Within PBEsol, Cu substituting for Zn in LiZnSb in Cmc21 (1 in 8) is found to have an a-axis length of 4.361 Å, a length of lattice vector b of 7.560 Å, a unit-cell parameter c of 7.094 Å, an average distance from the dopant site to its 7 nearest neighbors of 2.623 Å and a lattice volume change on a per-atom basis of -1.690 %.
The (110) surface of TiTaSi4 in F222 (4.1 Å film) was studied in PBEsol (remark: doubtful), where its D(E) averaged from about 0.2 eV below to about 0.2 eV above E_F equals 0.688 states/eV per atom.
ordered Ta0.6Nb0.4 in No. 12 was studied in PBE, where its D(E) averaged from about 0.2 eV below to about 0.2 eV above E_F equals 1.313 states/eV per atom.
Within PBEsol, a (100)-oriented surface of monoclinic Ga2O3 (17.9 Å thick) is found to have an average distance from each atom to its closest neighbor of 1.868 Å, a film thickness measured between the outermost atomic centers of 16.07 Å and a min. internuclear distance of 1.831 Å.
Si replacing P (Si_P) in Al2NP in No. 156 (with 25% silicon) was studied in PBEsol, where its a-axis length equals 3.409 Å, its unit-cell parameter c equals 5.958 Å, its average distance from the dopant site to its 4 nearest neighbors equals 2.351 Å and its lattice volume change on a per-atom basis equals -0.046 %.
Within PBE, intermetallic CaMg in No. 166 is found to have an a-axis length of 3.704 Å, a unit-cell parameter c of 16.62 Å, a mass density of 1.625 g/cm3, an average distance from each atom to its closest neighbor of 3.499 Å and a min. internuclear distance of 3.499 Å.
A (110)-oriented surface of intermetallic TiTaRuCo in No. 99 (4.4 Å thick) was studied in PBE, where its E_surf equals 2.03 J m⁻².
MgCdZnO3 in C2/m was studied in PBEsol, where its m_e* equals 0.20 m_e.
Within HSE06@PBE, a (001)-oriented surface of ordered Hf0.5Zr0.5O2 in No. 4 (15.8 Å thick) is found to have a theoretical band gap E_g of 4.45 eV.
A (11-20)-oriented surface of O3-CrKS2 (5.4 Å thick) was studied in r²SCAN, where its average distance from each atom to its closest neighbor equals 2.504 Å, its film thickness measured between the outermost atomic centers equals 4.760 Å and its min. internuclear distance equals 2.240 Å.
Within PBE, a neutral O-site vacancy (V_O) in ZrO2 (zirconium oxide) in No. 60 (Zr-rich limit, 24-atom supercell) is found to have a ΔE_f of 1.36 eV.
Within PBE, a (10-10)-oriented surface of B4 ZnO (14.2 Å thick) is found to have an average distance from each atom to its closest neighbor of 1.954 Å, a film thickness measured between the outermost atomic centers of 12.30 Å and a min. internuclear distance of 1.865 Å.
A (110)-oriented surface of intermetallic RuRhCo2 in No. 123 (7.4 Å thick) was studied in optB88-vdW, where its magnetic moment per atom equals 0.72 μ_B/atom.
ordered Mg0.5Zn0.5O in No. 160 was studied in SevenNet-l3i5 (machine-learned potential), where its elastic constant C44 equals 36.12 GPa, its Hill-averaged Poisson ratio equals 0.344, its longitudinal sound speed in the polycrystalline material equals 6.594 km s⁻¹, its transverse elastic wave velocity in the polycrystal equals 3.218 km s⁻¹ and its θ_D from the mean sound velocity equals 465.9 K.
Within PET-OMAD-S (machine-learned potential), W2MoGe2Si4 in Fmm2 is found to have an enthalpy of formation of -0.34 eV atom⁻¹.
Within PBEsol, Mn replacing Ni (Mn_Ni) (next to 1 Bi, 2 In, 6 Ni and 2 Sb) in Ni6In2BiSb (nickel indium bismuth antimonide) in No. 25 (with 16.7% manganese) is found to have an a-axis length of 4.192 Å, a length of lattice vector b of 5.141 Å, a unit-cell parameter c of 7.415 Å, an average distance from the dopant site to its 11 nearest neighbors of 2.621 Å and a lattice volume change on a per-atom basis of 2.586 %.
Within PBE, an atomically thin sheet of MoWTeS3 is found to have an enthalpy of mixing from the two-dimensional end members WMoS4 and WMoTe4 of the same structure type of 18.37 meV atom⁻¹.
A (100)-oriented surface of NbSiAs in No. 129 (5.2 Å thick) was studied in PBE (remark: doubtful: it includes the strain energy of another functional's geometry), where its E_surf equals 1.96 J m⁻².
An atomically thin sheet of NiBr2 (nickel bromide) in No. 166 (layer number N = 1) was studied in HSE03 (remark: doubtful: the run may have ended in a false, metastable or unconverged electronic or spin state), where its EA equals 4.07 eV.
Se replacing Sb (Se_Sb) (site 1 of 4) in ordered Ga0.75Al0.25Sb in No. 156 (substitution level 1/16) was studied in PBE, where its ΔE_sub equals -0.13 eV.
Ti replacing Sc (Ti_Sc) in Sc4Ir7Si6 (scandium iridium silicide) in No. 229 (substitution level 1/8) was studied in PBEsol, where its D(E) averaged from about 0.4 eV below to about 0.4 eV above E_F equals 0.437 states/eV per atom.
A (010)-oriented surface of RbAgHfTe3 (rubidium silver hafnium telluride) in No. 11 (6.2 Å thick) was studied in PBEsol, where its E_surf equals 0.46 J m⁻².
Within HSE06@PBE, an atomically thin sheet of WSeTe (at an in-plane biaxial strain of +1.2%) is found to have a theoretical largest gap near E_F of 1.884 eV and a theoretical energy gap between occupied and unoccupied states of 1.884 eV.
Within r²SCAN, Na3BS3 in No. 15 is found to have a volume per atom of 20.3 Å³ per atom. As measured, it has a volume of 20.90 Å³/atom (diffraction).